KAlMo2O8 (P-3m1): calculated and measured properties

Lattice constant c
- calculated, r²SCAN: 7.002 Å
- calculated, GGA-PBEsol: 7.043 Å
- calculated, GGA-PBE: 7.33 Å
- calculated, HSE: 7.252 Å
- experiment: 7.07 Å (X-ray diffraction)

Lattice constant a
- calculated, GGA-PBEsol: 5.559 Å
- calculated, HSE: 5.551 Å
- calculated, GGA-PBE: 5.609 Å
- calculated, r²SCAN: 5.555 Å
- experiment: 5.545 Å (X-ray diffraction)

Density
- calculated, HSE: 3.312 g/cm³
- calculated, GGA-PBE: 3.209 g/cm³
- calculated, PBE0: 3.32 g/cm³
- calculated, r²SCAN: 3.42 g/cm³
- calculated, r²SCAN+rVV10: 3.51 g/cm³
- calculated, GGA-PBEsol: 3.4 g/cm³
- experiment: 3.42 g/cm³ (directly measured density)
- experiment: 3.4 g/cm³ (X-ray density)

Highest zone-center phonon (calculated without LO-TO splitting)
- calculated, GGA-PBEsol: 994.8 cm⁻¹
- calculated, r²SCAN: 1016 cm⁻¹
- experiment: 1003 cm⁻¹ (powder, 295 K, Raman spectroscopy)